Simulation summary

crystal  symmetry  case  functional  remark  result  observed
TiSiC₂  Cm, no. 8  -  r2SCAN  -  a 26.36 Å; lattice parameter b 3.199 Å; c-axis length 5.566 Å  -
ScBiO₂S  P6̄m2, no. 187  -  r2SCAN  -  a 3.734 Å; c-axis length 13.30 Å  -
Ag₅Pb₂O₆  P3̄1m, no. 162  -  PBEsol  -  a 5.913 Å; c-axis length 6.428 Å  a = 5.932, c = 6.41 Å (diffraction)
alpha-Ga  -  point defect Cd_{Ga}, on 1 of 32 sublattice sites  PBEsol  doubtful: the k-mesh, or the interpolation on it, may be too coarse  a 4.404 Å; lattice parameter b 7.745 Å; c-axis length 4.588 Å  -
ordered In₀.₂₅Ga₀.₇₅Se  -  point defect Hg_{In} in a sheet, on 1 of 4 sublattice sites  r2SCAN  -  a 3.843 Å; lattice parameter b 6.689 Å; thickness between the outermost atoms 5.056 Å; average nearest-neighbor distance at the 4-coordinate dopant site 2.637 Å; relative change in area per atom 0.934 %  -
Mg₅Au  R32, no. 155  point defect Pt_{Au}, on 1 of 4 sublattice sites  PBEsol  -  a 5.291 Å; c-axis length 14.49 Å; average nearest-neighbor distance at the 12-coordinate dopant site 2.971 Å; relative change in volume per atom -1.332 %  -
WMoS2Se2  P3m1  I substituting for S (next to 3 W), under +1.5% of biaxial strain in the (0001) plane, 1 in 8  PBE+D3(BJ)  -  a 3.261 Å; c-axis length 12.58 Å; average nearest-neighbor distance at the 3-coordinate dopant site 2.773 Å; relative change in volume per atom 1.790 %  -
SiGe  P-6m2  P substituting for Ge, 12.5% P  r2SCAN  -  a 3.893 Å; c-axis length 6.382 Å; average nearest-neighbor distance at the 4-coordinate dopant site 2.377 Å; relative change in volume per atom -1.464 %  -
Ti₂Nb₂CN₃  Pmmm, no. 47  point defect Sn_{Ti} (next to 6 N), on 1 of 8 sublattice sites  PBEsol  -  a 3.083 Å; lattice parameter b 4.338 Å; c-axis length 6.194 Å; average nearest-neighbor distance at the 6-coordinate dopant site 2.194 Å; relative change in volume per atom 2.410 %  -
K₂NiO₂  I4/mmm, no. 139  point defect Ca_{K}, doped at 1 in 10, biaxially strained by -1% in the (001) plane  PBEsol  -  a 3.879 Å; c-axis length 12.45 Å; average nearest-neighbor distance at the 5-coordinate dopant site 2.373 Å; relative change in volume per atom -1.942 %  -
ordered WSe₁.₂₅Te₀.₇₅  P3m1, no. 156  -  PBE+D3(BJ)  -  a 3.355 Å; c-axis length 26.26 Å  -
chalcopyrite CdGeP₂  I4̄2d, no. 122  -  r2SCAN  -  a 5.765 Å; c-axis length 10.82 Å  a = 5.74 Å